First-principles data

1. Ca-Mg-Ga compound Ca8Mg2Ga [#12]: DFT-r2SCAN (remark: metallic, and in good metals electrons carry most of the heat) Pugh's ratio B/G 2.13, longitudinal sound velocity vL 4.42 km s⁻¹, shear wave velocity 2.37 km s⁻¹, average acoustic velocity 2.65 km s⁻¹, Debye temperature TD 241 K, κ_min 0.47 W/m-K
2. 6H-ZnSe: DFT-r2SCAN Pugh's ratio B/G 2.17, longitudinal sound velocity vL 4.47 km s⁻¹, shear wave velocity 2.39 km s⁻¹, average acoustic velocity 2.66 km s⁻¹, Debye temperature TD 280 K, κ_min 0.64 W/m-K; vs measured: ZnSe (F-43m): longitudinal speed of sound = 4.27 km/s (298 K), transverse speed of sound = 2.46 km/s, Debye temperature = 278.5 K (from elastic constants, ultrasonic elastic constants at low temperature)
3. Mg-Zr-Al compound MgZr2Al2 [#127]: DFT-r2SCAN (remark: metallic, and in good metals electrons carry most of the heat) Pugh's ratio B/G 1.44, longitudinal sound velocity vL 6.53 km s⁻¹, shear wave velocity 3.92 km s⁻¹, average acoustic velocity 4.33 km s⁻¹, Debye temperature TD 474 K, κ_min 1.1 W/m-K
4. Ba-Ag-Ga compound Ba2Ag6Ga3 [#189]: DFT-r2SCAN (remark: metallic, and in good metals electrons carry most of the heat) Pugh's ratio B/G 4.51, longitudinal sound velocity vL 3.02 km s⁻¹, shear wave velocity 1.25 km s⁻¹, average acoustic velocity 1.41 km s⁻¹, Debye temperature TD 146 K, κ_min 0.37 W/m-K